single Cu adatom at a close-packed step on Cu(100) with Sb in every other edge site
functional: DFT-PBEsol
remark: the same calculation in r2SCAN+rVV10 missed its lab check on barriers; the adatom is metastable, as it's lower once it enters or rearranges the surface; it may sink or react before it hops; the added element's arrangement is assumed
migration barrier on the upper terrace, by hopping: 0.623 eV
step-edge diffusion barrier (hopping along the step's foot): 0.432 eV
hopping barrier for interlayer transport down the step, measured from the upper-edge site: 0.909 eV
ES barrier for descent by hopping, E$_{saddle}$(step) − E$_{saddle}$(terrace): 0.566 eV
descent saddle-point energy for the exchange mechanism, relative to the upper-edge adsorption site: 0.115 eV
step-edge (Ehrlich–Schwoebel) barrier for interlayer exchange, descent saddle minus terrace saddle: -0.228 eV

otherwise H-covered AlN(0001), reaction GaCH3(g) + NH2* → NH(GaH(CH3))* (insertion in a surface bond) at a surface Al atom, H on three top atoms in four, a neighbouring Al bears H, 1.00 nm² cell
functional: rev-vdW-DF2//r2SCAN+rVV10
remark: not checked against measurements; the surface rearranged as it relaxed
overall reaction energy, from the separated reactants to the product: -1.83 eV

c-[C(CC)CCH(O)CHCHCH]* + O* → c-[C(CC)CCH(O)CCHCH]* + OH* on Mo(111)
functional: optB88-vdW//rev-vdW-DF2
remark: not checked against measurements
reaction energy E$_{rxn}$, non-interacting separate adsorbates: 1.07 eV

amorphous SiO$_2$ surface bearing 4.1 OH groups per nm², HfI4 adsorbed on a full inhibitor layer of (dimethylamino)trimethylsilane (bound by SiMe3(NMe2) + H* → SiC3H9* + C2H7N; 2.8 per nm²), less one molecule per cell,, 1.45 nm² periodic slab model
functional: transition-state theory on ωB97M-V//r2SCAN+rVV10
remark: not checked against measurements; one patch of a glass that a learned potential made; the slab has a lower form; with estimated vibrations
activation energy of non-dissociative desorption at 250 °C (Arrhenius): 1.01 eV
log10 of the rate coefficient for molecular desorption in s⁻¹ at 150 °C: 6.1
log10 of the rate coefficient for molecular desorption in s⁻¹ at 250 °C: 8.5
log10 of the rate coefficient for molecular desorption in s⁻¹ at 350 °C: 10.0

magnesia (Fm-3m), recoil event initiated on the oxygen sublattice, PKA coordinated by 6 Mg, 184-atom supercell, 0 K, recoil direction [0.59 -0.85 -1], 46° from the direction to a bonded neighbor, impact parameter 0.8 Å with the Mg atom 3.5 Å ahead, single trajectory, PKA energy 35.7 eV
functional: r2SCAN molecular dynamics
ΔE$_{pot}$ at 2.71 fs (relative to the pristine crystal): 2.03 eV
ΔE$_{pot}$ at 3.8 fs (relative to the pristine crystal): 3.90 eV
ΔE$_{pot}$ at 5.48 fs (relative to the pristine crystal): 7.34 eV
ΔE$_{pot}$ at 8.47 fs (relative to the pristine crystal): 12.18 eV
ΔE$_{pot}$ at 12.52 fs (relative to the pristine crystal): 15.87 eV
ΔE$_{pot}$ at 18.33 fs (relative to the pristine crystal): 14.94 eV

unsupported (110) thin film of polar orthorhombic HfO$_2$ (space group Pmn21) with a thickness of 5 metal-atom layers, indices for (a, b, c) = (3.4, 5.1, 3.8) Å, 1 HF(ads) per 47 Å² on each side
functional: LDA on r2SCAN+rVV10 geometries
remark: not checked against measurements
specific surface energy (mean of both faces, relative to the crystal and free HF at 0 K): 0.74 J/m^2
total energy referenced to the bulk monoclinic (P21/c) crystal and isolated HF molecules at T = 0 K: 317.2 meV per cation
energy of the parent bulk crystal relative to the bulk monoclinic (P21/c) phase: 101.0 meV per cation
ΔE per adsorbed HF with respect to the clean film (negative when adsorption is favored): -2.435 eV

lone Fe atom on a free-standing graphene membrane with a divacancy, 4 of its perimeter carbon atoms being replaced by O, initial adsorption site, periodic layer of 70 atoms per supercell
functional: r2SCAN+rVV10
WF, atom side: 3.97 eV

dissociative ionization of gaseous AlOCl2 into AlCl2 + O⁺ + 2 e⁻ by electron impact
functional: B2GP-PLYP-D3(BJ)//ωB97X-D3(BJ)
remark: not checked against measurements
minimum energy thermochemically required for the reaction at 0 K: 18.14 eV

amorphous ternary oxide containing gallium and zinc in a mole ratio of 2 to 1, O atom (bonded to 3 Ga; 3.49 Å from the defect) at an O vacancy (charge +2; the missing O was bonded to 2 Ga and 1 Zn; nearest metals Zn at 2.6 Å, Ga at 2.9 Å, Ga at 3.0 Å, Ga at 3.1 Å and Ga at 3.2 Å)
functional: DFT-r2SCAN
remark: not checked against measurements; a learned potential made the glass; without the cell's charged background, about 0.2 eV higher per unit of positive charge; with the core hole its sign may differ
O 1s binding energy shift without final-state effects, relative to the O average in the defect-free film: 0.07 eV
O 1s binding energy shift without final-state effects, relative to the same atom in the absence of the defect: 0.06 eV

amorphous 4:1:1 indium-gallium-zinc oxide, O atom (bonded to 4 In; 3.11 Å from the defect) at interstitial H (charge -1; as a hydroxyl; nearest metals Ga at 2.4 Å, In at 2.6 Å, In at 2.7 Å, In at 2.8 Å and In at 3.2 Å)
functional: DFT-r2SCAN
remark: such values missed their lab check; a learned potential made the glass; metals trap two of the electrons, and in HSE06 such forms are almost never as stable as charge +1; includes a lasting rearrangement of the glass
C_Q (e²qQ/h) of ¹⁷O: 2.59 MHz
η$_Q$: 0.77

gas-phase dissociative electron attachment e⁻ + SnMe3(NHMe) → SnMe2(NHMe)⁻ + CH3
functional: r2SCAN-D4//ωB97X-D3(BJ)
remark: not checked against measurements
minimum energy thermochemically required for the reaction at 0 K: 0.96 eV

surface reaction Ru(acac)3(ads) → Ru(acac)2(ads) + acac(ads) on Ru(0001) at an initial H coverage of 7.5 nm⁻², 1.59 nm² cell, acac: acetylacetonate
functional: r2SCAN+rVV10//rev-vdW-DF2
remark: the same calculation in rev-vdW-DF2 missed its lab check on clean surfaces' barriers; DFT didn't follow the whole path; the clean surface's value is doubtful
transition-state energy relative to that on the clean surface, both referenced to the gas phase: 0.40 eV

dissociation of surface-bound cyclo[CCHCHCHCH] into cyclo[CCCHCHCH]* and H* on Al$_3$Ti(110) terminated by Al
functional: optB88-vdW//rev-vdW-DF2
remark: the same calculation in rev-vdW-DF2 missed its lab check
activation energy from the adsorbed reactant: 0.99 eV

OH-terminated wz-CoO(0001), 5.7 bridge-bonded OH per nm², a model for cobalt's native oxide, reaction O-H* + Ru(tmm)(CO)3 → O-Ru(CO)3(tmm·H)* (Ru(tmm)(CO)3 = tricarbonyl(trimethylenemethane)ruthenium) at a full inhibitor layer of acetic acid (bound by AcOH + OH* → C2H3O2* + H2O; 5.7 per nm²), less one molecule per cell,, 10 Pa gas pressure, 1.40 nm² cell
functional: transition-state theory on rev-vdW-DF2//r2SCAN+rVV10
remark: not checked against measurements; a higher saddle may lie on the way; an unconfirmed saddle; this method nearly closes the oxide's gap; with estimated vibrations
activation energy of the reaction from the adsorbed state, from the local Arrhenius slope at 250 °C: 1.52 eV
log10 of the forward rate constant from the adsorbed state (s⁻¹) at 250 °C: -2.2
log10 of the reaction probability per surface collision at 250 °C: -15.3

the transition state in the aqueous cleavage of the Si-O bond of Si(OSiH3)2(CH3)-OSiH3 (a cluster model of a low-k organosilicate) by H3PO4 with H3O⁺, 3 further explicit waters, etchant at 1 mol/L, its parts already together, direct path with no adduct; at this point: Si-O forms, Si-O breaks and 2 H transfers
functional: ωB97M-V/SMD//B3LYP-D4
Wiberg bond order between the central Si and the leaving O: 0.47
IAO-derived charge of the silicon center: 1.76 e
IAO charge on the leaving O: -0.92 e
WBI of the forming Si–O bond: 0.33

T2-phase Ta$_5$GeB$_2$
functional: DFT-r2SCAN
cell parameter a: 6.247 Å
unit-cell parameter c: 11.612 Å
experiment: a = 6.239, c = 11.578 Å